{"compound": "rocksalt ZnO", "space_group": "Fm-3m", "system": "uniaxial strain ε = -1.5% along [111]", "method": "rigid-ion Morse (force field)", "volume [Å3/atom]": 9.0, "measured": "unstrained ZnO (P63mc): volume = 11.80 Å³/atom (diffraction)"}
{"compound": "Zn4S3Te", "space_group": "P3m1", "method": "r2SCAN+D3(BJ)", "calculated Eg [eV]": 0.74}
{"compound": "rhombohedral ordered Ga0.75Al1.25AsBi", "space_group": "R3m", "method": "DFT-HSE06", "calculated Eg [eV]": 0.00}
{"compound": "tetragonal ErFe2Si2", "space_group": "I4/mmm", "system": "biaxial ε∥ = -2%, (001) plane", "method": "rev-vdW-DF2+U", "spin polarization P close to the Fermi level [%]": -42.41, "largest atomic spin magnetic moment [μB]": 2.976}
{"compound": "monoclinic Pb2HfGeN4", "space_group": "Cm", "method": "DFT-PBEsol", "me* [mₑ]": 0.52}
{"compound": "orthorhombic Ca3SeSiC2", "space_group": "Cmmm", "method": "DFT-PBEsol", "remark": "doubtful", "hole effective mass (harmonic mean over directions) [mₑ]": 0.652}
{"compound": "LiFePb2O6", "space_group": "R3", "method": "DFT-PBEsol", "magnetization M [μB/atom]": 0.13}
{"compound": "MgPb2SnS4", "space_group": "C2/m", "system": "at 3 GPa", "method": "DFT-HSE06", "volume [Å3/atom]": 22.8}
{"compound": "trigonal KScSe2", "space_group": "P-3m1", "method": "DFT-r2SCAN", "volume [Å3/atom]": 26.4}
{"compound": "monoclinic ordered Rb0.5K0.5PF4", "space_group": "C2", "method": "PET-MAD-S 1.6 (machine-learned potential)", "remark": "without LO-TO splitting", "highest optical phonon frequency at Γ [cm⁻¹]": 785}
{"compound": "LiAlSe2", "space_group": "I4/mcm", "method": "optB88-vdW", "me* [mₑ]": 0.21}
{"compound": "tetragonal Rb2MgSiS4", "space_group": "I-42m", "method": "DFT-PBEsol", "stiffness matrix element C13 [GPa]": 9.05, "stiffness matrix element C33 [GPa]": 96.57, "stiffness matrix element C44 [GPa]": 10.02, "polycrystalline Poisson's ratio ν (Hill average)": 0.281, "vL (polycrystal) [km s⁻¹]": 3.946, "transverse wave speed cT in a polycrystalline solid [km s⁻¹]": 2.178}
{"compound": "tetragonal PdNiGe", "space_group": "P4/nmm", "method": "SCAN", "remark": "doubtful: it includes the strain energy of another functional's geometry", "E_form [eV per atom]": -0.51}
{"compound": "tetragonal FeMn2CoAl2", "space_group": "I4/mmm", "method": "DFT-r2SCAN", "average DOS within approximately ±0.4 eV of the Fermi level [states/eV per atom]": 0.667, "spin polarization P close to the Fermi level [%]": -44.24, "largest normal-mode wavenumber at the simulation cell's Brillouin-zone center [cm⁻¹]": 365.7, "largest atomic spin magnetic moment [μB]": 3.383, "energy relative to the composition-weighted average of FeCo3Al2 and FeMn3Al2 in their P4/mmm forms [meV per atom]": 65.86}
{"compound": "trigonal Mg3Pd4Al2", "space_group": "P-3m1", "method": "BEEF-vdW", "average DOS within approximately ±0.2 eV of the Fermi level [states/eV per atom]": 0.377}
{"compound": "tetragonal HfRu2B2", "space_group": "I4/mmm", "system": "at 4 GPa", "method": "DFT-r2SCAN", "lattice parameter a [Å]": 3.713, "c [Å]": 8.590, "volumetric mass density [g cm⁻³]": 11.28, "mean NN distance [Å]": 2.186, "min. Hf–1NN distance [Å]": 2.784, "maximum first-shell Hf–neighbour separation r_max [Å]": 2.839}
{"compound": "hexagonal KAuI2", "space_group": "P6_3/mmc", "method": "DFT-HSE06", "E_form [eV per atom]": -0.94}
{"compound": "rhombohedral Pb2CdSnSe4", "space_group": "R3m", "system": "uniaxial strain ε = -0.8% along [0001]", "method": "DFT-HSE06", "lowest zone-center optical phonon frequency (negative if imaginary) [cm⁻¹]": 31.36}
{"compound": "GeSi5", "space_group": "P3m1", "system": "at 0.5 GPa", "method": "DFT-r2SCAN", "calculated Eg [eV]": 0.73}
{"compound": "rhombohedral CuAuV2O6", "space_group": "R3", "method": "DFT-HSE06", "remark": "doubtful: the cell and its end members may not have kept one structure", "energy relative to the composition-weighted average of CuVO3 and AuVO3 in their R-3 forms [meV per atom]": 26.65}
{"compound": "trigonal Sr3Mg2Cu2As4", "space_group": "P-3m1", "method": "DFT-r2SCAN", "lattice parameter a [Å]": 4.317, "c [Å]": 15.98, "volumetric mass density [g cm⁻³]": 4.753, "mean NN distance [Å]": 2.737}
{"compound": "hexagonal LiSrP", "space_group": "P-6m2", "system": "biaxial ε∥ = -1.2%, (11-20) plane", "method": "DFT-PBEsol", "E_strained − E_unstrained [meV per atom]": 2.169, "average in-plane normal stress (+ tensile, − compressive) [GPa]": -1.358}
{"compound": "orthorhombic perovskite LaYO3", "system": "biaxial ε∥ = -2.4%, (001) plane", "method": "r2SCAN+D3(BJ)-ATM", "mean clamped-ion dielectric constant": 4.281, "n∞ (orientational average)": 2.069}
{"compound": "ScGaN2", "space_group": "Pmmn", "method": "DFT-PBEsol", "remark": "without LO-TO splitting", "highest optical phonon frequency at Γ [cm⁻¹]": 632}
{"compound": "orthorhombic ordered LaCo4Al0.5Ga0.5", "space_group": "Immm", "method": "SevenNet-l3i5 (machine-learned potential)", "remark": "doubtful: it relaxed to a cell whose proportions differ from the given one's by over 8%", "bulk modulus B0 [GPa]": 110}
{"compound": "Hf2GaC", "space_group": "P63/mmc", "method": "MS0", "E_form [eV per atom]": -0.78}
{"compound": "monoclinic ZrTiSnS6", "space_group": "Cm", "method": "optB88-vdW", "calculated Eg [eV]": 0.39}
{"compound": "orthorhombic V3Cu", "space_group": "Cmmm", "system": "at 20 GPa", "method": "PET-OMat-S (machine-learned potential)", "remark": "without LO-TO splitting", "highest optical phonon frequency at Γ [cm⁻¹]": 331}
{"compound": "Mg2Hg2S3Se", "space_group": "R3m", "system": "-1% biaxial strain in the (11-20) plane", "method": "DFT-HSE06", "lowest zone-center optical phonon frequency (negative if imaginary) [cm⁻¹]": 22.20}
{"compound": "hexagonal ScNb2B6", "space_group": "P6/mmm", "method": "DFT-r2SCAN", "E_form [eV per atom]": -0.90}
{"compound": "rhombohedral SiBiSe3", "space_group": "R-3", "method": "rVV10", "remark": "without LO-TO splitting", "highest optical phonon frequency at Γ [cm⁻¹]": 507}
{"compound": "trigonal HfMoSi2C4", "space_group": "P3m1", "method": "r2SCAN+SOC", "E_form [eV per atom]": -0.02}